Computed values

Task: estimate the SevenNet-0 (machine-learned potential) result for Ge3SiO8 [#44].
Answer: formation energy -1.88 eV/atom

Q: What does MACE-MPA-0 (machine-learned potential) give for PbCd6HgSe8 [#6] (+0.5% (001) biaxial strain)?
A: The volume is 31.8 Å³/atom.

Task: estimate the PBEsol result for a two-dimensional crystal of Tl4O3 (in-plane ε_xx = ε_yy = -1%).
Answer: electron affinity 3.58 eV

In the lab, LiI (Fm-3m) at ambient pressure shows a volume of 27.00 Å³/atom (diffraction).
Task: estimate the PBEsol result for rock-salt lithium iodide (external pressure of 3 GPa).
Answer: volume 23.1 Å³/atom

Q: What does LAK give for B1 cadmium selenide?
A: The energy relative to the zinc blende structure is 170.2 meV/atom.

Q: What does PBE give for Pt4Mn3Al [#229] (remark: not the ground state; doubtful: it includes the strain energy of another functional's geometry)?
A: The formation energy is -0.58 eV/atom.

Task: estimate the HSE06@PBE result for a two-dimensional crystal of MoSSe (remark: doubtful).
Answer: ionization potential 6.16 eV

Q: What does PBE+U give for CsGaVO4 [#44]?
A: The volume is 19.9 Å³/atom.

Task: estimate the r2SCAN result for Nb4CN3 [Pmn21].
Answer: density of states within about 0.4 eV of the Fermi level 0.300 states/eV per atom

Q: What does PBEsol give for VTaSi4 [#38] (in the TiTaSi4 lattice)?
A: The density of states within about 0.2 eV of the Fermi level is 0.577 states/eV per atom.

Q: What does PET-OMat-S (machine-learned potential) give for Ba2Mn2Sb3Bi [#107] ((001) biaxial strain, ε_∥ = +3%, ε_⊥ = 0)?
A: The energy relative to the unstrained cell is 11.26 meV/atom and the mean in-plane stress, positive in tension is 1.850 GPa.

When unstrained TeO2 (P41212) is measured, the density is 5.89 g/cm³ (288 to 298 K). When unstrained TeO2 (tetragonal, P41212) is measured, a = 4.812, c = 7.615 Å (powder, XRD Rietveld refinement).
Q: What does PBE give for paratellurite (tellurium dioxide) (-1.6% (001) biaxial strain)?
A: The lattice constant a is 4.896 Å, the lattice constant c is 7.671 Å, the density is 5.764 g/cm³, the mean distance to the nearest neighbour is 1.915 Å, the shortest distance from O to its first shell of neighbours is 1.915 Å and the longest distance from O to its first shell of neighbours is 1.915 Å.

Task: estimate the PBE result for In5AlPSb5 [#8] (uniaxially strained by +1% along [100]).
Answer: energy relative to the unstrained cell 0.455 meV/atom and uniaxial stress, positive in tension 0.440 GPa

Q: What does WC give for cadmium manganite [#70] (remark: doubtful: it includes the strain energy of another functional's geometry)?
A: The formation energy is -1.69 eV/atom.

Q: What does PET-OMat-S (machine-learned potential) give for CsCl-type MnRh?
A: The formation energy is -0.22 eV/atom.

Q: What does LDA give for AlB2N3 [#38] (remark: doubtful: it includes the strain energy of another functional's geometry)?
A: The formation energy is -1.22 eV/atom.